DFT results

Al4PAs3 (space group Amm2) was studied in PET-OMAD-S (machine-learned potential), where its elastic Debye temperature θD equals 390.4 K.

Experimentally, CH2ClI (Pna21) has a = 7.967, b = 4.87, c = 21.351 Å (180 K, diffraction, on the paper's own axes). CH2ClI (space group Pna21, orthorhombic) (ε_biax = -1% in the (001) plane) was studied in r2SCAN+D3(BJ), where its unit-cell parameter a equals 7.926 Å, its lattice constant b equals 4.601 Å, its cell parameter along the c axis equals 21.50 Å, its volumetric mass density equals 2.989 g/cm^3, its nearest-neighbor distance averaged over all atoms equals 1.435 Å and its shortest bond length from Cl to its first coordination sphere equals 1.767 Å.

YLuSi2O7 (space group C2, monoclinic) was studied in HSE06+BSE (remark: doubtful), where its ground-state direct-exciton binding energy equals 1.189 eV and its n(589 nm) with excitonic effects equals 1.842.

CsAu2Br3 (space group Cmcm, orthorhombic) was studied in GGA-PBEsol (remark: doubtful), where its lattice constant b equals 13.06 Å.

Ti2Al3Ir3 (space group R-3m) was studied in HSE06, where its density of states within about 0.4 eV of the Fermi energy equals 0.277 states/eV per atom, its G_VRH equals 121.0 GPa, its polycrystalline Young's modulus (Hill) equals 300.6 GPa, its elastic tensor component C11 equals 385.6 GPa, its elastic tensor component C12 equals 99.76 GPa and its elastic tensor component C13 equals 96.10 GPa.

ordered BiSe1.75S0.25 (space group Cm, monoclinic) was studied in r2SCAN+D3(BJ), where its shortest bond length from Se to its first coordination sphere equals 2.351 Å and its longest Se bond length in the first coordination shell equals 2.951 Å.

TiNbC (space group P3m1, trigonal) (50% unlike-species pairs, P3m1 ordering) was studied in HISS, where its theoretical bandgap equals 0.00 eV.

Within PET-OMat-S (machine-learned potential), Y3Si (space group R-3m, rhombohedral) (remark: without LO-TO splitting) is found to have a highest Γ-point phonon frequency of 314 cm⁻¹.

Within GGA-PBEsol, Mg2Cd2ZnSe5 (space group Imm2, orthorhombic) is found to have a cell volume per atom of 26.2 Å³ per atom.

Within GGA-PBEsol, Ir3Ni5 (space group Cmmm) is found to have a theoretical bandgap of 0.00 eV.

Within r²SCAN, PtNi6Cu (space group P4/mmm, tetragonal) is found to have a volumetric mass density of 11.21 g/cm^3, a nearest-neighbor distance averaged over all atoms of 2.489 Å, a unit-cell parameter a of 3.582 Å, a cell parameter along the c axis of 7.051 Å and a mean distance d_avg of the 12 nearest atoms from the Pt site of 2.545 Å.

BaScP2O8 (space group P-3m1, trigonal) was studied in HSE06 (remark: doubtful: it includes the strain energy of another functional's geometry), where its formation energy equals -2.72 eV/atom.

NiO (space group I4/mmm, tetragonal) (120-degree spiral spin configuration) was studied in LDA, where its net magnetic moment μ equals 0.00 μ_B/atom.

Within HSE06, Ir4AgCu (space group Amm2, orthorhombic) is found to have a theoretical bandgap of 0.00 eV.

Ti2Fe2In (space group P4/mbm) was studied in GGA-PBEsol, where its net magnetic moment μ equals 0.49 μ_B/atom.

Within r2SCAN+SOC, CsLuTe2 (space group P63/mmc, hexagonal) is found to have a cell volume per atom of 38.2 Å³ per atom.

TiSiO4 (space group Pmmm) was studied in GGA-PBEsol (remark: without LO-TO splitting), where its highest Γ-point phonon frequency equals 895 cm⁻¹.

Within evGW0@r2SCAN, Sc2GaAlN4 (space group I-4, tetragonal) (+3% axial strain in the [110] direction) is found to have a theoretical direct gap Eg,dir of 4.365 eV.

CaSn2Cu3O6 (space group P4mm, tetragonal) was studied in LDA, where its density of states within about 0.4 eV of the Fermi energy equals 0.374 states/eV per atom.

Within r2SCAN+D3(BJ), CBr3F3Ge (space group C2/m, monoclinic) (in the unit cell of CCl3F3Ge) is found to have a direction-averaged hole mass mh (harmonic mean) of 1.770 m₀.

W2CoPt (space group Pmmm, orthorhombic) was studied in GGA-PBEsol, where its net magnetic moment μ equals 0.06 μ_B/atom.

Within r2SCANh, C10H6S2 (space group P-1, triclinic) (at p = 1 GPa) is found to have a theoretical bandgap of 3.18 eV.

Within AM05, CaGa2 (space group R-3m, rhombohedral) is found to have a density of states within about 0.2 eV of the Fermi energy of 0.567 states/eV per atom and an avg. Fermi velocity vF of 6.392 10⁵ m/s.

Within r²SCAN, KScNb2O6 (space group I-42m, tetragonal) is found to have a theoretical bandgap of 0.00 eV.

Within TM, beta-O (remark: doubtful) is found to have a direction-averaged hole mass mh (harmonic mean) of 4.654 m₀.

Within r²SCAN, Al4N3P (space group Cm, monoclinic) is found to have a cell volume per atom of 12.6 Å³ per atom.

HgO (space group P63mc, hexagonal) was studied in WC (remark: doubtful: it includes the strain energy of another functional's geometry), where its ΔE (vs. Pnma phase) equals 140.6 meV atom⁻¹.

Within HSE06, Ti3MoAl2 (space group P4/mmm) (at 2 GPa) is found to have a theoretical bandgap of 0.00 eV.

Ti2CrPt9 (space group P4/mmm, tetragonal) (-3% (110) biaxial strain, out-of-plane dimension fixed) was studied in GGA-PBEsol, where its density of states within about 0.4 eV of the Fermi energy equals 0.660 states/eV per atom, its spin polarisation in the vicinity of the Fermi level equals 45.44 %, its largest local magnetic moment (spin contribution) equals 2.902 μ_B, its strain energy Es equals 56.69 meV atom⁻¹ and its mean in-plane stress σ∥ (positive = tensile) equals -22.10 GPa.

Ti4RuCu3 (space group Pmm2, orthorhombic) was studied in PET-OMat-S (machine-learned potential), where its G_VRH equals 55.12 GPa, its polycrystalline Young's modulus (Hill) equals 145.2 GPa, its ν (Hill average) equals 0.317, its longitudinal wave speed cL in a polycrystal equals 5.465 km s⁻¹, its transverse wave speed cT in a polycrystalline solid equals 2.828 km s⁻¹ and its elastic Debye temperature θD equals 386.1 K.

CrCu3 (space group Pmmn, orthorhombic) was studied in LDA, where its net magnetic moment μ equals 0.00 μ_B/atom.

Within rev-vdW-DF2, InGaSTe (space group R3m, rhombohedral) is found to have a softest optical mode frequency at q = 0 (negative if unstable) of 43.50 cm⁻¹.